Computed values

SnTeSe [C2/m, monoclinic]
functional: r2SCAN+rVV10
mean on site force constant (Sn): 117 N/m
mean on site force constant (Te): 83 N/m
mean on site force constant (Se): 88 N/m

SnF$_3$ [Fm$\bar{3}$m, cubic], electron transport
functional: HSE06+SOC
Seebeck coefficient at 900 K (doping 1e+18 per cm³): -669 μV/K
Seebeck coefficient at 900 K (doping 1e+19 per cm³): -471 μV/K
Seebeck coefficient at 900 K (doping 1e+20 per cm³): -276 μV/K
Seebeck coefficient at 900 K (doping 1e+21 per cm³): -107 μV/K

Ta$_4$N$_5$ [I4/m, tetragonal]
functional: r²SCAN
vibrational free energy (50 K): 68 meV/atom
vibrational free energy (100 K): 66 meV/atom
vibrational free energy (200 K): 56 meV/atom
vibrational free energy (298 K): 38 meV/atom
vibrational free energy (600 K): -51 meV/atom
vibrational free energy (1000 K): -224 meV/atom

CdInSbS [R3m, rhombohedral], holes in the valence band
functional: HSE06+SOC
highest power factor over relaxation time (300 K): 4.2 ×10¹⁰ W/(m K² s)
highest power factor over relaxation time (600 K): 9.2 ×10¹⁰ W/(m K² s)
highest power factor over relaxation time (900 K): 14 ×10¹⁰ W/(m K² s)

MgNi2AsO6 [P1], at 600 K
functional: r2SCAN+U
lattice thermal conductivity (a): 7.2 W/(m K)
lattice thermal conductivity (b): 7.2 W/(m K)
lattice thermal conductivity (c): 6.7 W/(m K)

monoclinic KHoW$_2$O$_8$
functional: r²SCAN
rms displacement at 298 K (W, a): 0.068 Å
rms displacement at 298 K (W, b): 0.065 Å
rms displacement at 298 K (W, c): 0.065 Å
rms displacement at 298 K (O, a): 0.094 Å
rms displacement at 298 K (O, b): 0.089 Å
rms displacement at 298 K (O, c): 0.089 Å

In4Sn3O12 [P-1]
functional: r²SCAN
electron Frohlich coupling: 1.20
electron polaron binding: 69 meV
electron polaron mass: 0.25 m_e
mean longitudinal polar phonon: 56 meV

ringwoodite (Mg$_2$SiO$_4$)
functional: r²SCAN
energy of formation: -3.02 eV per atom
expt.: formation enthalpy -2130 kJ/mol, or -3.15 eV/atom (298.15 K)

SrSiF6 [R-3m], holes
functional: r2SCAN+SOC
Seebeck coefficient at 600 K (doping 1e+18 per cm³): 736 μV/K
Seebeck coefficient at 600 K (doping 1e+19 per cm³): 538 μV/K
Seebeck coefficient at 600 K (doping 1e+20 per cm³): 341 μV/K
Seebeck coefficient at 600 K (doping 1e+21 per cm³): 156 μV/K

Y$_3$ScO$_6$ [Ia$\bar{3}$, cubic], inner-shell 1s electrons of O atoms, reference: IrO2, in space group 136
functional: r²SCAN
binding energy from the valence band top: 527.47 eV
binding energy shift: -2.53 eV
initial state part of the shift: -4.18 eV
screening part of the shift: 1.65 eV

Sr$_3$NiScO$_6$ [C2/c, monoclinic]
functional: r2SCAN+U
rms displacement along one axis at 0 K (Sr): 0.038 Å
rms displacement along one axis at 0 K (Ni): 0.035 Å
rms displacement along one axis at 0 K (Sc): 0.039 Å
rms displacement along one axis at 0 K (O): 0.057 Å

KLiHfF6 [P-31c]
functional: r²SCAN
rms displacement along one axis at 0 K (K): 0.064 Å
rms displacement along one axis at 0 K (Li): 0.094 Å
rms displacement along one axis at 0 K (Hf): 0.038 Å
rms displacement along one axis at 0 K (F): 0.073 Å

Ca$_3$Ge$_2$P$_4$ [P2$_1$/c, monoclinic]
functional: r2SCAN+SOC
remark: The undoped crystal's own electrons and holes change the coefficient by 10 μV/K or more up to 10¹⁸ per cm³ at 900 K, and the second set's often at heavier doping and lower temperature too. Those values hang on the gap, and on giving electrons and holes the same relaxation time. r2SCAN usually makes a gap too narrow. HSE06 gives these bands a gap of 1.37 eV
undoped conductivity over relaxation time (best conducting, 600 K): 0.00051 ×10¹⁸ per Ω m s
undoped conductivity over relaxation time (best conducting, 900 K): 0.023 ×10¹⁸ per Ω m s
undoped conductivity over relaxation time (second, 600 K): 0.00033 ×10¹⁸ per Ω m s
undoped conductivity over relaxation time (second, 900 K): 0.015 ×10¹⁸ per Ω m s
undoped conductivity over relaxation time (third, 600 K): 0.00027 ×10¹⁸ per Ω m s
undoped conductivity over relaxation time (third, 900 K): 0.011 ×10¹⁸ per Ω m s

MgGaRhO$_4$ [P4$_1$22, tetragonal]
functional: r²SCAN
mean on site force constant (Mg): 182 N/m
mean on site force constant (Ga): 275 N/m
mean on site force constant (Rh): 553 N/m
mean on site force constant (O): 238 N/m

anti-Th3P4-type La$_4$Sb$_3$
functional: r2SCAN+rVV10
highest mode slope: 4.1 cm-1/GPa
highest mode Gruneisen parameter: 1.70
least Gruneisen parameter of modes from 50 cm-1: 0.4
bulk modulus: 60 GPa

TaSeO$_5$ [P1, triclinic]
functional: r²SCAN
remark: signs depend on the cell's orientation
piezoelectric stress coefficient (e31): -0.25 C/m²
piezoelectric stress coefficient (e32): -0.36 C/m²
piezoelectric stress coefficient (e33): 0.39 C/m²
piezoelectric stress coefficient (e34): 0.26 C/m²
piezoelectric stress coefficient (e35): -0.17 C/m²
piezoelectric stress coefficient (e36): -0.14 C/m²